First-principles data

| formula | symmetry | system | functional | result | experimental value |
|---|---|---|---|---|---|
| tetragonal CsRbCa₂Sb₂ | P4mm | - | DFT-HSE06 | formation energy -0.9 eV/atom | - |
| tetragonal Nb₃Si₂ | P4/mbm | -3% biaxial strain parallel to (110) | DFT-r2SCAN | volume 15 Å³/atom | - |
| hexagonal MnAl₂Ga | P6₃/mmc | up-down-up-down spin configuration | DFT-PBEsol | volume 15 Å³/atom | - |
| cubic MgMoF₆ | Fm-3m | - | r²SCAN+SOC | net magnetic moment μ 0.2 μB/atom | - |
| Co3PtCu4 | P2/m | +0.8% biaxial strain in the (001) plane | DFT-r2SCAN | net magnetic moment μ 0.7 μB/atom | - |
| tetragonal BeHgGe₂P₄ | I-4 | - | HSEsol | computed band gap 1.6 eV | - |
| wurtz-stannite Cu₂ZnGeSe₄ | - | -1.6% biaxial strain parallel to (100) | DFT-r2SCAN | volume 21 Å³/atom | unstrained Cu2ZnGeSe4 (I-42m): volume = 21.73 Å³/atom (diffraction) |
| tetragonal Co₉ZnGa₂ | P4/mmm | biaxially strained by -4.5% in the (001) plane, cell otherwise fixed | DFT-PBEsol | net magnetic moment μ 1.0 μB/atom | - |